Computed values

## MgSiPSb in #9
r2SCAN results
mean distance from Sb to its 4 nearest neighbours: 2.697 Å

## germanium monoselenide (GeSe) in #11, at the lattice parameters of GeS
r2SCAN+rVV10 results
highest zone-centre vibration of the computed cell: 245.6 cm⁻¹

## SnZrYC in #186
MACE-MPA-0 (machine-learned potential) results
bulk modulus: 81 GPa

## In$_2$BaS$_2$Se$_2$ in #66
PBEsol0 results
computed smallest direct gap: 3.608 eV

## Ru$_4$ZrMg in #216
optB88-vdW results
density of states within about 0.2 eV of the Fermi level: 1.212 states/eV per atom

## Al$_2$BaS$_2$Se$_2$ in #66
r2SCAN results
hole mass (harmonic mean over directions): 0.760 m_e

## CdPb$_4$S$_3$Se$_2$ in #107
PBEsol results
volume: 25.7 Å³/atom

## Nb$_2$InLuO$_8$ in #8
SCAN+rVV10 results
computed band gap: 3.83 eV

## LaRhIn2 in Cmcm
PBEsol results
lattice constant a: 4.493 Å
lattice constant b: 10.05 Å
lattice constant c: 7.959 Å
density: 8.712 g/cm³
mean distance to the nearest neighbour: 2.739 Å
experimental value: a = 4.482 Å (polycrystal, X-ray diffraction, on the paper's own axes)

## ordered W$_{0.5}$Mo$_{0.5}$Pt$_2$ in #123, +0.8% [001] uniaxial strain
TPSS results
density of states within about 0.2 eV of the Fermi level: 0.692 states/eV per atom
energy relative to the unstrained cell: 0.950 meV/atom
uniaxial stress, positive in tension: 2.449 GPa

## CsNaLiLaI6 in R3
PET-OMAD-S (machine-learned potential) results
volume: 40.8 Å³/atom

## Ca2ThTe3S in Amm2
r2SCAN+D3(BJ)-ATM results
highest zone-centre vibration of the computed cell: 230.3 cm⁻¹
energy of mixing from Ca2ThTe4 and Ca2ThS4 in the Cmmm structure: 5.681 meV/atom

## ordered Sn$_{0.125}$Si$_{0.875}$ in #115, biaxial ε$_∥$ = -1%, (001) plane
TPSS results
energy relative to the unstrained cell: 2.164 meV/atom
mean in-plane stress, positive in tension: -1.558 GPa

## GaAgC$_4$P$_2$N$_2$ in #35
AM05 results
hole mass (harmonic mean over directions): 1.948 m_e

## TaHfCN in #51
HSE06 results
computed band gap: 0.00 eV

## Al$_5$CoLa in #123
PET-OMat-S (machine-learned potential) results
shear modulus (Hill average): 62.29 GPa
Young's modulus (Hill average): 149.0 GPa
elastic constant C11: 166.7 GPa
elastic constant C12: 33.97 GPa
elastic constant C13: 38.76 GPa
elastic constant C33: 179.9 GPa